Computed values

HfO₂ (hafnium oxide), (100) film, film thickness ~9 Å by HSE06 hybrid DFT => ionization potential 6.03 eV
ordered Ga₀.₅Al₀.₅N, (11-20) film, thickness ~8 Å, B replacing the outermost Ga atoms by DFT (PBE) => ionization potential 5.28 eV
alpha-quartz GeO₂, (0001) surface plane, 5.7 Å slab by TPSS => ionization potential 8.13 eV
InGaPAs [Pmn2₁, no. 31], (100) surface plane, 6.2 Å slab by DFT (PBE) => ionization potential 5.17 eV
InGaO3 [R-3], (0001) surface, 18.8 Å film by PBE+D3 => ionization potential 6.30 eV
t-ZrO₂, (100) surface plane, 3.6 Å slab by DFT (PBE) => ionization potential 6.33 eV
BiSbSe₃ [R3m, no. 160], sheet, 1-layer slab by HSEsol (remark: doubtful) => ionization potential 6.07 eV
GeSi₂ [C2/m, no. 12], (001) surface plane, hydrogen-terminated film, 3.8 Å thick by vdW-DF-cx => ionization potential 5.00 eV
YPb₂TaO₆ (yttrium lead tantalum oxide) [Amm2, no. 38], (010) surface plane, 12.4 Å slab by r2SCAN meta-GGA => ionization potential 5.96 eV
BaCP2 [R-3m], (10-10) surface, 6.0 Å film by DFT (PBEsol) => ionization potential 3.67 eV
rutile TiO₂ [P4₂/mnm, no. 136], (001) surface plane, 11.7 Å slab by r2SCAN meta-GGA => ionization potential 6.41 eV; vs lab value: ionisation energy 7.57 eV (single crystal, (001) face, UPS work function plus XPS valence-band edge)
Ga3PAsSb [P3m1], (11-20) surface, 6.1 Å film by DFT (PBEsol) => ionization potential 5.00 eV